Computed values

NaSrAlH6 [F-43m] / rSCAN / E_f -0.39 eV atom⁻¹
monoclinic Sc3BiSeTe5 [No. 8] / M05-2X / calculated lowest direct bandgap 3.632 eV
tetragonal ordered In0.8Al0.2As [No. 119] / DFT-PBEsol / VRH shear modulus G 28.17 GPa / Hill Young's modulus EH 72.77 GPa / single-crystal elastic constant C11 102.0 GPa / single-crystal elastic constant C12 27.74 GPa / single-crystal elastic constant C13 45.76 GPa / single-crystal elastic constant C33 81.51 GPa
tetragonal InBN2 [No. 122] / DFT-HSE06 / calculated lowest direct bandgap 3.055 eV
ZnIn4P4Se [R3m] / WC / hole effective mass (harmonic mean over directions) 0.156 m_e
monoclinic Li3H3P2 [No. 6] / DFT (LDA) / mean electronic dielectric constant ε∞ 4.629 / static refractive index n(0) averaged over directions 2.151
orthorhombic Ba2WO5 [No. 62], +3.6% uniaxial strain along [100], other dimensions held / DFT-r2SCAN / calculated lowest direct bandgap 3.340 eV; vs experimental value: unstrained Ba2WO5 (Pnma): band gap 3.9 eV (powder, UV-vis diffuse reflectance)
orthorhombic AcLuSe3 [No. 63] / HISS / compression modulus 67 GPa
rhombohedral In2Al5As4P3 [No. 160], +1% biaxial strain in the (0001) plane / PBE0+SOC / calculated Eg 2.23 eV
rhombohedral Ag2PbSe2O8 [No. 166] / DFT-r2SCAN / cell volume per atom 13.9 Å^3/atom
Hf2SSe3 [Pm] / HSE06+D3(BJ) / calculated lowest direct bandgap 1.441 eV; vs experimental value: Hf2SSe3 (alloy, P-3m1): band gap 1.35 eV (300 K, optical absorption edge)
tetragonal ordered Sr2Zn0.5Mg0.5 [No. 123] / MACE-MPA-0 (machine-learned potential) / single-crystal elastic constant C44 14.21 GPa / νH 0.235 / speed of sound (longitudinal, polycrystalline) 3.336 km/s / transverse sound velocity vt of the polycrystalline aggregate 1.964 km/s / Debye characteristic temperature from elastic data 189.3 K
orthorhombic BeCu2Br2Cl2 [No. 42] / DFT-PBEsol / hole effective mass (harmonic mean over directions) 1.267 m_e / VRH shear modulus G 13.92 GPa / Hill Young's modulus EH 36.42 GPa / ω_max(Γ) of the simulation cell 540.0 cm⁻¹ / alloy formation enthalpy from the I-42m parent compounds BeCu2Cl4 and BeCu2Br4 2.552 meV atom⁻¹ / νH 0.308
trigonal ordered Cs0.5Rb0.5CdAs [No. 164] / DFT-PBEsol / lowest q = 0 optical phonon frequency ν_opt (minus sign if imaginary) 37.64 cm⁻¹
orthorhombic Na3TaSe2S2 [No. 42] / DFT-HSE06 / transverse sound velocity vt of the polycrystalline aggregate 1.376 km/s / Debye characteristic temperature from elastic data 148.0 K
orthorhombic HfZr2Co3Zn3In3 [No. 44], +1.5% biaxial strain in the (001) plane / optB88-vdW / calculated Eg 0.00 eV